Calculated properties

Formula	Symmetry	System	Theory	Remark	Result	measured
α-PbO2-type germanium oxide	-	-	r2SCAN	-	lowest optical phonon at the zone centre (negative if imaginary) 199.3 cm⁻¹; mean electronic relative permittivity 4.106; long-wavelength refractive index (mean over directions) 2.026	GeO2 (P42/mnm): electronic permittivity 4.1 (in the basal plane); GeO2 (amorphous): refractive index 1.607 (at 589 nm)
CuAsS	P-3m1, #164	biaxial ε∥ = -0.8%, (10-10) plane	PBEsol	-	volume 18.7 Å³ per atom	unstrained CuAsS (Pnma): volume 19.35 Å³/atom (298 K, diffraction)
ordered In0.5Ga0.5BP2	Amm2, #38	-	HSE06	without LO-TO splitting	highest zone-center phonon 685 cm⁻¹	-
Ba5Sb2OTe	P4/mmm, #123	with the lattice vectors of Ba5Sb2OSe	r2SCAN	without LO-TO splitting	highest zone-center phonon 240 cm⁻¹	-
YPdP	P63/mmc	+1% biaxial strain in the (0001) plane	LDA	-	density of states within about 0.2 eV of the Fermi level 0.358 states/eV per atom; energy relative to the unstrained cell 2.871 meV/atom; mean in-plane stress, positive in tension 2.839 GPa	-
ZnBiS2I	C2/m, #12	-	HSE06	-	density 6.123 g/cm³; mean distance to the nearest neighbour 2.562 Å; lattice constant a 13.10 Å; lattice constant b 4.007 Å; lattice constant c 9.628 Å; β of the conventional cell 92.24 °	-
Hf2TaWC4	Cmmm, #65	-	r2SCAN	-	density of states within about 0.2 eV of the Fermi level 0.285 states/eV per atom	-
Cd2MgHg2ZnS6	Cm, #8	biaxial ε∥ = -3%, (001) plane	r2SCAN	-	lowest optical phonon at the zone centre (negative if imaginary) 15.56 cm⁻¹	-